[GLLB-SC] rhombohedral SSeSnZn (R3m, #160): calculated smallest direct gap = 1.809 eV
[PET-MAD-S 1.6 (machine-learned potential)] tetragonal zirconium titanate (P-4m2, #115), at 12 GPa (remark: without LO-TO splitting): top optical phonon = 726 cm⁻¹ [measured: ZrTiO4 (zirconium titanate, Zr/Ti disordered, Pbcn) at ambient pressure: highest zone-centre phonon = 790 cm⁻¹ (powder, Raman spectroscopy)]
[PBE] PbZnTe2 (R-3m): volume = 29.3 Å³ per atom
[PBEsol] rutile GeO2 (P42/mnm), -2.4% uniaxial strain along [001]: calculated smallest direct gap = 1.823 eV [measured: unstrained GeO2 (rutile, P42/mnm): band gap = 4.68 eV]
[LDA (VWN)] orthorhombic GeS2Sn (Pmn2_1, #31): mean electron mass = 0.35 electron masses
[PBE] nickelous chloride, 2D sheet: lowest optical phonon at the zone centre (negative if imaginary) = 163.8 cm⁻¹
[PBEsol] orthorhombic O6SnSr2Zr (Amm2, #38): energy of formation = -2.85 eV per atom
[PBE] rhombohedral Ag3AsSe3 (R3c, #161): hole mass (harmonic mean over directions) = 0.575 m_e
[PBE] orthorhombic N2NbOSc (Cmmm, #65), +2% uniaxial strain along [010]: static permittivity = 30.2
[PBE] monoclinic BeCaS4 (P2_1/c, #14) (remark: doubtful): hole mass (harmonic mean over directions) = 0.469 m_e
[SevenNet-0 (machine-learned potential)] rhombohedral C5GeSi4 (R3m, #160): volume = 10.8 Å³ per atom
[PBE+D3(BJ)] Mo3WSe8 (Pmm2), -1.5% biaxial strain in the (010) plane: calculated band gap = 0.79 eV
[SCAN] orthorhombic Hf2Ti7 (Amm2, #38), +3% uniaxial strain along [100]: density of states within about 0.2 eV of the Fermi level = 0.852 states/eV per atom
[PBEsol] monoclinic C3Mo2N4Ti5 (Cm, #8), -1.5% biaxial strain in the (001) plane: calculated band gap = 0.00 eV
[r²SCAN] rhombohedral AsGa2In2P3 (R3m, #160), +3% uniaxial strain along [0001]: volume = 24.0 Å³ per atom
[MACE-MPA-0+D3(BJ) (machine-learned potential)] BrF3 (Cmc21), +1% biaxial strain in the (001) plane: volume = 17.9 Å³ per atom [measured: unstrained BrF3 (Cmc21): volume = 16.07 Å³/atom (diffraction)]